Computed values

a FePdP(100) slab [P4/nmm, #129] (10.8 Å slab) was studied in DFT (PBEsol), where its work function Φ equals 4.76 eV.
Within HSE12s, a double perovskite La₂ZnIrO₆(010) slab (5.7 Å slab) is found to have a largest on-site spin moment of 0.558 Bohr magnetons.
Within r2SCAN meta-GGA, a LaY₃In₂(110) slab [Pmc2₁, #26] (4.7 Å slab) is found to have a work function Φ of 3.38 eV.
Within mBEEF, a SmTlSe₂(11-20) slab [R-3m, #166] (4.2 Å slab) is found to have a CBM depth below vacuum of 4.96 eV.
Se substituting for O (site 5 of 6) in Bi2Ti4O11 [P-1] (1 in 22) was studied in DSH (remark: doubtful: the cells may differ in a second way, such as a distortion that only some of them made, so their differences needn't come from the stated change), where its theoretical largest gap near EF equals 3.873 eV and its theoretical E_gap (HOMO-LUMO) equals 3.873 eV. When undoped Bi2Ti4O11 (monoclinic, C2/c) is measured, the optical gap is 3.24 eV (powder, UV-Vis diffuse reflectance).
Within DFT (PBEsol), a potassium bisulfide(11-20) slab [R3m, #160] (9.8 Å slab) (remark: doubtful: this method may have relaxed the cell to another structure than the given one) is found to have an ionization potential of 4.83 eV.
Within HISS, an InVSe₂(11-20) slab [P-6m2, #187] (9.8 Å slab) is found to have a work function Φ of 4.94 eV.
Within MACE-MPA-0 (machine-learned potential), lead(IV) oxide [Pnma, #62] is found to have an average volume per atom of 13.9 Å^3/atom. As measured, PbO2 (P42/mnm) has a volume of 13.88 Å³/atom (diffraction).